Within PBEsol, Pt<sub>2</sub>CoFe<sub>3</sub> [P3m1] (remark: doubtful: the run may have ended in a false, metastable or unconverged electronic or spin state) is found to have a V/N of 12.4 Å3/atom.
cadmium dichloride [I-42d] was studied in PBE, where its bulk modulus B equals 4 GPa.
zinc-blende FeN [F-43m] was studied in LDA, where its V/N equals 9.0 Å3/atom. Experimentally, FeN (F-43m) has a volume of 9.99 Å³/atom (diffraction).
Within PET-OMAD-S (machine-learned potential), MoOS [Cmmm] is found to have a V/N of 14.0 Å3/atom.
WSeS [P-6m2] (+2.4% biaxial strain in the (0001) plane, other dimensions held) was studied in PBE+D3(BJ), where its electron band mass equals 0.42 mₑ.
Within r2SCAN, lithium bisulfide [Ama2] is found to have a relative total energy (Pcca phase taken as zero) of 0.010 meV atom⁻¹.
AlInPSb [R3m] (in the InGaPSb lattice) was studied in PBE, where its mean nearest-neighbour distance equals 2.598 Å and its ⟨d⟩ from the Al site to its 4 NNs equals 2.590 Å.
Within PET-OMat-S+D3(BJ) (machine-learned potential), Y2ScAlN4 [R3m] is found to have a lowest zone-centre optic mode frequency (negative when imaginary) of 117.2 cm-1.
Within PW91, B1 yttrium monosulphide is found to have a V/N of 21.2 Å3/atom. In experiments on it, the volume is 20.65 Å³/atom (diffraction).
GaAl<sub>2</sub>K [F-43m] (in the KIn<sub>2</sub>Ga lattice) was studied in PBEsol, where its c<sub>11</sub> equals 23.26 GPa and its c<sub>12</sub> equals 8.08 GPa.
Within GLLB-SC, PbSnO<sub>3</sub> [Amm2] is found to have an electron band mass of 0.33 mₑ.
Within PBEsol, a nanosheet of PbCdO<sub>2</sub> (+2% in-plane biaxial strain) is found to have a valence band maximum below the vacuum level of 3.96 eV.
Within GW (G0W0@PBE), ZrSnS4 [Pc] is found to have a calculated energy gap of 0.76 eV.
A nanosheet of PtSn<sub>2</sub>VS<sub>8</sub> (+0.8% in-plane biaxial strain) was studied in PBEsol, where its DOS within ~0.2 eV of E<sub>F</sub> equals 0.256 states/eV per atom, its spin polarization around the Fermi energy equals 99.42 %, its largest atomic spin magnetic moment equals 1.158 μB, its elastic strain energy equals 1.325 meV atom⁻¹ and its average in-plane stress σ<sub>2D</sub> (+ tensile, − compressive) equals 0.693 N/m.
TaAs2 [C2/m] was studied in r2SCAN, where its V/N equals 18.1 Å3/atom.
CuTa [C2/m] (under uniaxial strain of -0.5% in the [100] direction) was studied in PBEsol, where its lattice parameter a equals 12.42 Å, its lattice parameter b equals 4.154 Å, its c-axis length equals 6.664 Å, its mass per unit volume equals 13.57 g/cm3, its mean nearest-neighbour distance equals 2.493 Å and its distance from tantalum to the closest atom in its first coordination shell equals 2.507 Å.